First-principles data

Li4RhO4 in I4/m
functional: r2SCAN
polycrystalline shear modulus in the Voigt-Reuss-Hill approximation: 28.65 GPa
Young's modulus (Voigt–Reuss–Hill average): 75.54 GPa
c11: 90.93 GPa
c12: 47.72 GPa
c13: 62.82 GPa
c33: 102.9 GPa

CaLaAuCd in No. 216
functional: r2SCAN
average volume per atom: 26.9 Å^3/atom

YbHg2P2 in P-3m1
functional: r2SCAN
K_0: 63 GPa

Ne in Im-3m
functional: rVV10
remark: doubtful: two programs disagree under rVV10
average volume per atom: 16.9 Å^3/atom

ZrSiC2 in P63mc
functional: r2SCAN
hole effective mass (harmonic mean over directions): 0.291 mₑ

H5AsCl2 in No. 44
functional: HSE06+D3(BJ)
theoretical direct band gap: 6.319 eV

ReCoIn in No. 107
functional: r2SCAN
net magnetic moment μ: 0.27 μB/atom

hafnium dioxide in No. 225, in the unit cell of AmO2
functional: LDA
theoretical direct band gap: 3.200 eV
experiment: unstrained HfO2 (monoclinic, P21/c): smallest direct gap = 5.61 eV (powder, 300 K, diffuse reflectance)

C7H10O5 in No. 1, P = 1 GPa
functional: r2SCAN+D3(BJ)
remark: without LO-TO splitting
highest optical phonon frequency at Γ: 3222 1/cm

CoIr4Fe3 in I4/mmm
functional: MACE-MPA-0 (machine-learned potential)
average volume per atom: 13.2 Å^3/atom

beta-tungsten disilicide
functional: vdW-DF3-opt1
average volume per atom: 13.5 Å^3/atom
experiment: WSi2 (I4/mmm): volume = 13.48 Å³/atom (diffraction)

Pd7Ag4 in C2/m
functional: EAM (force field)
K_0: 150 GPa